Calculated properties

We ran r²SCAN on CaGaH5 (F-43m) and found that its calculated E_g (direct) is 3.129 eV.
We ran r²SCAN+D3(BJ) on lead tetrachloride (C2/c, No. 15) (remark: without LO-TO splitting) and found that its top zone-centre optical mode is 338 cm-1.
When ordered SnS0.25Se0.5Te0.25 (Cmmm, No. 65) (in the Pb4SSe2Te lattice) is calculated with GGA-PBEsol (remark: without LO-TO splitting), the top zone-centre optical mode is 143 cm-1.
When RuGe2 (C2/m, No. 12) (uniaxial strain ε = -0.5% along [100]) is calculated with r²SCAN, the lowest ω_opt(Γ) (< 0 if imaginary) is 123.5 cm-1.
When NbWSSe3 (P3m1, No. 156) is calculated with optB88-vdW, the density of electronic states g(E) within roughly 0.2 eV on either side of the Fermi level is 0.480 states/eV per atom.
We ran r²SCAN on SrSbO2Cl (Cmcm, No. 63) and found that its E_form is -2.32 eV/atom.
We ran r²SCAN on HfAlSe (P4/nmm) (on the lattice of HfGaSe) and found that its ⟨d_NN⟩ is 2.689 Å and its mean distance between the aluminum site and the 4 closest atoms is 2.585 Å.
When Sr2HfAlO6 (Fm-3m, No. 225) is calculated with r²SCAN, the bulk resistivity at room temperature is 33.0 μΩ-cm.
We ran GGA-PBEsol on SrTiPt2In (I-4m2, No. 119) (remark: without LO-TO splitting) and found that its top zone-centre optical mode is 213 cm-1.
We ran PET-OMat-S (machine-learned potential) on ordered W0.5Mo0.5SiC2 (P3m1, No. 156) (uniaxial strain ε = -1% along [0001]) and found that its lowest ω_opt(Γ) (< 0 if imaginary) is 57.37 cm-1.
When ordered Cd0.75Hg0.25S0.5Te0.5 (P3m1, No. 156) is calculated with GGA-PBEsol, the E_form is -0.39 eV/atom.
We ran GGA-PBEsol on Sr4CdCuP2As2 (Pm) (remark: without LO-TO splitting) and found that its top zone-centre optical mode is 346 cm-1.
We ran r²SCAN on NaGaSi (P6_3/mmc, No. 194) and found that its E_form is -0.13 eV/atom.
When CrPt2Ni2 (C2/m, No. 12) (in the WPt2Ni2 lattice) is calculated with LDA, the net spin moment is 0.11 μ_B/atom.
When Rb4SSe (P4/mmm) (+0.5% biaxial strain in the (001) plane) is calculated with HSE03+SOC (remark: without LO-TO splitting), the top zone-centre optical mode is 153 cm-1.
We ran r²SCAN on Nb2Mn3Si (R-3m, No. 166) and found that its unit cell dimension a is 4.880 Å, its cell length c is 11.89 Å, its density is 7.694 g/cm³ and its ⟨d_NN⟩ is 2.572 Å.
When MoRhAg (Imm2, No. 44) is calculated with r²SCAN, the density of electronic states g(E) within roughly 0.2 eV on either side of the Fermi level is 0.665 states/eV per atom, the average band velocity magnitude at E_F is 4.093 10⁵ m/s, the intraband plasma frequency ω_p (isotropic average) is 4.839 eV and the directionally averaged resistivity–mean free path product is 10.40 10⁻¹⁶ Ω m².
When Ga2AlAs3 (P31m) is calculated with r²SCAN, the average electron effective mass is 0.09 m_e.
When NiIn2 (Fm-3m, No. 225) is calculated with LDA (remark: without LO-TO splitting), the top zone-centre optical mode is 191 cm-1.
When CaMgAsCl (R-3m, No. 166) is calculated with PBEsol+D3(BJ) (remark: doubtful: it relaxed to a cell whose proportions differ from the given one's by over 8%), the average volume per atom is 22.9 Å^3/atom.
When Bi2AlO4F (C2/m, No. 12) is calculated with GGA-PBEsol, the bulk modulus B is 62 GPa.
We ran r²SCAN on Sr2AsI (R-3m, No. 166) and found that its static k value is 10.7.
We ran r²SCAN on Ni2CuGa (I-4m2) (on the lattice of Ni2CuAl) and found that its density of electronic states g(E) within roughly 0.2 eV on either side of the Fermi level is 0.518 states/eV per atom, its average band velocity magnitude at E_F is 4.987 10⁵ m/s, its largest on-site spin moment is 0.000 μB, its intraband plasma frequency ω_p (isotropic average) is 5.714 eV, its bare in-plane plasma frequency ω_p,ab is 5.102 eV and its unscreened plasma frequency along c is 6.775 eV.
Experiment gives MgS (Fm-3m) a density of 2.68 g/cm³ (pycnometry). When magnesium sulfide (P4_2/mnm, No. 136) is calculated with r²SCAN, the unit cell dimension a is 6.821 Å, the cell length c is 4.066 Å, the density is 1.979 g/cm³, the ⟨d_NN⟩ is 2.431 Å and the mean S–neighbor distance (4 nearest neighbors) is 2.451 Å.
When LiSi2P3 (Imm2, No. 44) (sheared by +1.5% between the [001] and [100] axes) is calculated with HSE, the ⟨d_NN⟩ is 2.247 Å, the shortest P–neighbor distance in the first coordination shell is 2.190 Å and the distance from P to its farthest first-shell neighbor is 2.458 Å.
We ran TASK on BiSb3P4O4 (P1) and found that its average electron effective mass is 0.37 m_e.
Experimentally, KNi2Se2 (I4/mmm) at ambient pressure has a band gap of 0 eV (a metal, no gap). We ran HISS on KNi2Se2 (I4/mmm) (at 12 GPa) (remark: doubtful: it relaxed to a cell whose proportions differ from the given one's by over 8%) and found that its calculated energy gap is 0.00 eV.
We ran rev-vdW-DF2 on Cu2InSnSb2 (R3m, No. 160) and found that its E_form is 0.10 eV/atom.
When hafnium triselenide (P2_1/m, No. 11) (sheared by +2.25% between the [100] and [010] axes) is calculated with r²SCAN+D3(BJ), the lowest ω_opt(Γ) (< 0 if imaginary) is 49.39 cm-1.
We ran HISS on Co2Al2Si (P-3m1, No. 164) and found that its density of electronic states g(E) within roughly 0.2 eV on either side of the Fermi level is 0.388 states/eV per atom, its G_Hill is 112.3 GPa, its VRH Young's modulus is 281.9 GPa, its elastic stiffness constant C11 is 340.8 GPa, its elastic stiffness constant C12 is 152.2 GPa and its elastic stiffness constant C13 is 102.0 GPa.
We ran GGA-PBEsol on MoAl5 (R-3c, No. 167) and found that its bulk resistivity at room temperature is 20.5 μΩ-cm.
Measurements on PtS2 (P-3m1) find a highest zone-centre phonon of 343 cm⁻¹ (film, Raman). We ran LDA on 1T-PtS2 (P-3m1) (+3% biaxial strain in the (10-10) plane) (remark: without LO-TO splitting) and found that its top zone-centre optical mode is 328 cm-1.